rhombohedral Ga₃Al₂P₃As₂ in R3m
functional: PET-OMAD-S+D3(BJ) (machine-learned potential)
lowest optical phonon at the zone centre (negative if imaginary): 45.57 cm⁻¹

germanium selenide, nanosheet, +6% in-plane biaxial strain
functional: HSE06@PBE
theoretical band gap: 2.01 eV

double perovskite barium nickel tungstate
functional: DFT-r2SCAN
volume: 13.2 Å³/atom
expt.: volume 13.12 Å³/atom (diffraction)

platinum diselenide, nanosheet, uniaxially strained in-plane by +0.5%, normal to a shortest lattice vector
functional: DFT-r2SCAN
ionization energy: 5.95 eV

3R beta-indium(III) selenide
functional: PBE+D3(BJ)
elastic constant C44: 15.65 GPa
Poisson's ratio (Hill average): 0.274

tetragonal KIn₂CP in P4mm, -1.5% (110) biaxial strain
functional: LAK
remark: doubtful: the gap is so narrow that the bands may be crossed or inverted
theoretical band gap: 0.13 eV

trigonal RuCoPtSi₆ in P3̄m1, ordered P3̄m1 structure with 33% unlike-atom pairs
functional: revPBE
remark: doubtful: it includes the strain energy of another functional's geometry
energy relative to the P3m1 order: 0.846 meV/atom

monoclinic TaNbP₄ in Cm, under uniaxial strain of +3.6% in the [100] direction
functional: DFT-PBEsol
volume: 15.9 Å³/atom

trigonal Ta₄MoS₈ in P3̄m1
functional: DFT-PBE
density of states within about 0.4 eV of the Fermi level: 0.478 states/eV per atom

HgZnS2 in R3m
functional: PET-OMAD-S (machine-learned potential)
remark: without LO-TO splitting
highest zone-center phonon frequency: 323 cm-1

hexagonal AuGaS₂ in P6̄m2
functional: PBE+D3(BJ)
volume: 22.5 Å³/atom

orthorhombic CaMgAsI in Pmm2
functional: DFT-PBEsol
theoretical band gap: 0.98 eV